DFT results

Formula & Symmetry & System & experiment & Method & Remark & Result \\
\hline
HoIn₃(111) slab & No. 221 & 5.3-Å-thick slab & - & r2SCAN meta-GGA & - & surface energy 0.74 J/m2 \\
Nb₄Si₄BiSb₃ & No. 107 & - & - & PET-OMat-S (machine-learned potential) & - & shear modulus (Hill average) 83.69 GPa; Young's modulus (Hill average) 205.2 GPa; highest zone-centre vibration of the computed cell 365.9 cm⁻¹; energy of mixing from NbSiSb and NbSiBi in the P4/nmm structure 7.176 meV/atom; Poisson's ratio (Hill average) 0.226; longitudinal speed of sound in a polycrystal 5.523 km/s \\
MoCu(101) slab & No. 123 & 8.7-Å-thick slab & - & r²SCAN+SOC & - & surface energy 2.25 J/m2 \\
In₅Ga₂P₃Sb₄ & No. 8 & silicon replacing indium (Si_In) (site 3 of 5), site fraction 1/15 & - & PET-MAD-S 1.6 (machine-learned potential) & - & substitution energy 0.67 eV \\
Ga₂Si₂O₇(010) slab & No. 14 & 14.1-Å-thick slab & - & DFT-LDA & - & ionization energy 7.95 eV \\
RbTaSBr₄ & No. 5 & neutral bromine vacancy defect (v_Br) (3-fold site), 28-atom supercell, referenced to the pure elements & - & SevenNet-l3i5+D3(BJ) (machine-learned potential) & - & formation energy 2.03 eV \\
AlCl₃ & No. 148 & - & AlCl3 (C2/m): volume 22.09 Å³/atom (diffraction) & PET-OMat-S+D3(BJ) (machine-learned potential) & - & volume 22.3 Å³/atom \\
ordered Zr₀.₅Ti₀.₅Se₂ & - & 2D sheet & - & r2SCAN meta-GGA & - & theoretical band gap 0.24 eV \\
ZnGeN₂ & No. 160 & - & - & PET-MAD-S 1.6 (machine-learned potential) & - & lowest optical phonon at the zone centre (negative if imaginary) 133.1 cm⁻¹ \\
Sr₂Pd₄AuGa₃ & No. 115 & - & - & HSE12s & - & density of states within about 0.4 eV of the Fermi level 0.388 states/eV per atom \\
ordered Ba₁.₅Sr₀.₅Sb₂O₇ & No. 38 & - & - & r2SCAN meta-GGA & doubtful: the cell and its end members may not have kept one structure & energy of mixing from Sr2Sb2O7 and Ba2Sb2O7 in the Cmcm structure 4.569 meV/atom \\
MgAu6Ag & P-6m2 & neutral H interstitial, 24-atom cell, from the pure elements & - & PET-MAD-S 1.6 (machine-learned potential) & - & formation energy 0.77 eV \\